| compound | space group | case | functional | remark | V/N [Å3/atom] | measured |
|---|---|---|---|---|---|---|
| rhombohedral LaIr | R3̄m | - | r2SCAN | - | 31 | - |
| tetragonal SnGeSeTe | P4mm | - | MACE-MPA-0 (machine-learned potential) | - | 29 | - |
| tetragonal Mg₂Cd₃Se₅ | I4̄m2 | -0.5% isotropic strain within the (001) plane | PBEsol | - | 27 | - |
| rhombohedral S | R3̄ | - | vdW-DF3-opt1 | - | 22 | volume 24.10 Å³/atom (diffraction) |
| monoclinic Ba₄SiGeTe₈ | Pm | - | PBEsol | - | 36 | - |
| orthorhombic Cs₂Sn₂Cl₅I | Amm2 | +1% isotropic strain within the (001) plane | PBEsol | - | 36 | - |
| orthorhombic Cd₂HgSe₃ | Imm2 | - | PBEsol | - | 28 | - |
| GeSiC | Imm2 | -1.5% uniaxial strain along [100] | vdW-DF3-opt2 | - | 14 | - |
| hexagonal YAuSi | P6̄2m | - | PET-OMat-S (machine-learned potential) | - | 20 | YAuSi (P63mc): volume 20.03 Å³/atom (diffraction) |
| tetragonal AgIn₂BiS₂ | I4̄m2 | - | LDA | - | 27 | - |
| rhombohedral LiNbS₃ | R3c | - | MS2 | - | 19 | - |
| tetragonal BaP₂ | I4₁/amd | - | PET-OMat-S (machine-learned potential) | doubtful: it relaxed to a cell whose proportions differ from the given one's by over 8% | 27 | - |
| tetragonal Ag₂Cu | P4/nmm | - | HSEsol | - | 15 | - |
| trigonal Mo₂Si | P3̄1m | - | PBEsol | - | 17 | - |
| MgTiRuIr | F-43m | -2% biaxial strain in the (111) plane | PET-MAD-S 1.6 (machine-learned potential) | - | 14 | - |
| monoclinic Be₂Si₂PSb₃ | C2 | - | PBEsol | - | 22 | - |
| Ni3Sn | P63/mmc | - | AM05 | - | 12 | volume 12.89 Å³/atom (diffraction) |
| ScInGaN3 | P3m1 | +0.75% uniaxial strain along [0001] | MACE-MPA-0 (machine-learned potential) | - | 11 | - |
| Ca2AuZn3 | Cm | - | r2SCAN | - | 21 | - |
| rhombohedral Ca₂Rh₃Ni | R3̄m | - | HSE06 | - | 17 | - |
| V4CrW | P2/m | - | HSE12s | - | 13 | - |
| tetragonal Pb₄CdS₃Se₂ | I4mm | - | r²SCAN+SOC | - | 27 | - |
| tetragonal LiAlSe₂ | I4̄2d | - | PBEsol | - | 23 | - |
| zinc-blende ZnS | F-43m | +2% biaxial strain in the (110) plane | r2SCAN | - | 20 | unstrained ZnS (F-43m): volume 19.84 Å³/atom (diffraction) |
| rhombohedral CdScS₂ | R3̄m | - | r2SCAN | - | 20 | - |
| CaMg5N4 | C2 | - | PBEsol | - | 13 | - |
| monoclinic KH₂I | P2₁/m | - | SCAN+rVV10 | - | 28 | - |
| tetragonal ScIn | P4/mmm | - | PBEsol | - | 22 | - |
| rhombohedral Li₂AgBiCl₆ | R3 | - | PET-MAD-S 1.6+D3(BJ) (machine-learned potential) | - | 23 | - |
| cubic V | Pm3̄n | - | HISS | - | 13 | V (Im-3m): volume 13.85 Å³/atom (diffraction) |
| monoclinic KRbLaYS₄ | P2/m | - | HISS | - | 28 | - |
| monoclinic Sr₂HfSnO₆ | C2/m | - | MACE-MPA-0 (machine-learned potential) | - | 14 | - |